- L12 YAl3 (Pm-3m): LDA incompressibility 84 GPa
- stishovite (SiO2) (P42/mnm): SevenNet-l3i5 (machine-learned potential) total-energy difference E − E_I-4m2 168.6 meV per atom
- hexagonal TiN (P63/mmc): SevenNet-l3i5 (machine-learned potential) mean atomic volume 9.7 A^3/atom [measured: TiN (Fm-3m): volume = 9.51 Å³/atom (diffraction)]
- monoclinic Ta2TiRuO8 (P2/m): PBE crystallographic density Dx 7.695 g cm⁻³, average nearest-neighbor distance ⟨dNN⟩ 1.982 angstrom, a 4.734 angstrom, lattice parameter b 3.044 angstrom, c-axis lattice parameter 9.567 angstrom, cell angle beta (conventional cell) 90.50 °
- Bi2Te2S, sheet, +4% biaxial strain in its plane: PBEsol me* 0.09 m0
- Mg2V2Nb2O9 (P-3c1): PBE+U formation energy per atom -2.86 eV/atom
- tetragonal LuPt2Si2 (I4/mmm): PBE mean density of states in a window of roughly ±0.2 eV centred on EF 0.545 states/eV per atom
- VSn2PtS8, two-dimensional crystal, biaxially strained in plane by -1.6%: PBE mean density of states in a window of roughly ±0.2 eV centred on EF 0.263 states/eV per atom, near-EF spin polarization 99.86 %, maximum local spin moment 0.934 Bohr magnetons
- cubic Mg4SnN4 (P-43m): PET-OMAD-S (machine-learned potential) formation energy per atom -0.38 eV/atom
- 4H-Ge (P63/mmc): mBJ computed band-gap energy 0.60 eV
- B3 AlSb, +1.5% equibiaxial strain in (111): r2SCAN computed band-gap energy 1.33 eV [measured: unstrained AlSb (sphalerite, F-43m): band gap = 1.6 eV (298 K)]
- hexagonal KPb2PCl2 (P-6m2), at 6 gigapascals: PBEsol ΔV/V0 -12.22 %